compound, symmetry, case, method, remark, result, lab value
MnNPSn, "P3m1, trigonal", "under uniaxial strain of +1% in the [1-100] direction, other dimensions fixed", PBEsol, -, average nearest-neighbor distance 2.039 Å; d_min(P–first shell) 2.198 Å; maximum first-shell P–neighbour separation r_max 2.200 Å, -
As6GaIn5, "Cm, monoclinic", -, AM05, -, calculated E_gap 0.00 eV, -
CuInO6P2, "C2, monoclinic", -, MACE-MPA-0+D3(BJ) (machine-learned potential), without LO-TO splitting, top zone-centre optical mode 1006 cm⁻¹, -
AgGaO2, R-3m, on the lattice of AgInO2, PBEsol, without LO-TO splitting, top zone-centre optical mode 513 cm⁻¹, "unstrained AgGaO2 (3-layer polytype, R-3m): highest zone-centre phonon 674 cm⁻¹ (powder, Raman)"
tantalum diselenide, -, atomically thin sheet, WC, -, average DOS within approximately ±0.2 eV of the Fermi level 0.793 states/eV per atom, -
4H-Cu, P63/mmc, -, PBEsol, -, theoretical density 9.213 g/cc; average nearest-neighbor distance 2.524 Å; unit-cell edge length a 2.524 Å; c 8.301 Å; average nearest-neighbor distance at the 12-coordinate Cu site 2.530 Å, "Cu (fcc, Fm-3m): density 8.9 g/cm³"
BaB2SnO6, R-3, -, r²SCAN, -, volume per atom 12.9 Å3/atom, -
Nd2PtO4, Fmmm, -, HSE06, -, net magnetic moment μ 0.00 μ_B/atom, -
SeSn2Te, "R-3m, rhombohedral", with the lattice vectors of Pb2SeTe, PBE, -, average nearest-neighbor distance 3.163 Å; average nearest-neighbor distance at the 6-coordinate Sn site 3.197 Å, -
Ca2O8P2Sr, "R-3m, rhombohedral", "under uniaxial strain of +3.6% in the [0001] direction, other dimensions fixed", PBEsol+D3(BJ), -, electron band mass 1.21 m0, -
Al2In, "I4/mmm, tetragonal", -, PBE, without LO-TO splitting, top zone-centre optical mode 252 cm⁻¹, -
HfZrO4, P21212, -, RPBE, -, volume per atom 12.9 Å3/atom, -
IrO8Ru2Ta, "Imm2, orthorhombic", under 10 GPa pressure, rSCAN, -, average DOS within approximately ±0.4 eV of the Fermi level 0.447 states/eV per atom, -
GaAl2P3, Cmc21, Cmc21 order with 33% unlike pairs, HSE06@PBE, -, calculated smallest direct gap 2.544 eV, -
zinc-blende InP, F-43m, -2% biaxial strain in the (001) plane, GW (G0W0@LDA), -, calculated smallest direct gap 1.035 eV, "unstrained InP (cubic (-43m), F-43m): band gap 1.35 eV"
MoS8TaW2, "P-6m2, hexagonal", -, PBE+D3(BJ), -, calculated E_gap 0.00 eV, -
GeSi9C4, Cm, "+1.5% biaxial strain in the (100) plane, other dimensions held", PET-MAD-S 1.6 (machine-learned potential), -, "E_strained − E_unstrained 6.241 meV per atom; average in-plane normal stress (+ tensile, − compressive) 4.533 GPa", -
Cd2SeTe, "R3m, rhombohedral", -, revPBE+D3(BJ), without LO-TO splitting, top zone-centre optical mode 182 cm⁻¹, -
TaTe4, P4/mcc, -, WC, -, volume per atom 28.6 Å3/atom, TaTe4 (P4cc): volume 28.89 Å³/atom (diffraction)
AlInO6Sc2, "R3, rhombohedral", -, r²SCAN+D3(BJ)-ATM, -, ⟨ε∞⟩ 4.095; orientationally averaged refractive index in the long-wavelength limit 2.023; signed birefringence (nε − nω) -0.053, -
HfO8Si3, "P2, monoclinic", "biaxial ε∥ = -1.5%, (001) plane", PBE, -, electron band mass 0.90 m0, -
MoSSe, -, "atomically thin sheet, εyy = +2%, other strain components zero, y in-plane and ⊥ shortest lattice vector", GFN1-xTB (tight binding), -, E_strained − E_unstrained 3.083 meV per atom; uniaxial stress (tension positive) 1.512 N/m, -
hafnium oxide, "P3121, trigonal", -, B3LYP, -, calculated E_gap 6.23 eV, HfO2 (phase not stated): band gap 5.8 eV (approximate value)
GeMg3P6Si2, "P31m, trigonal", -, r²SCAN, -, volume per atom 21.6 Å3/atom, -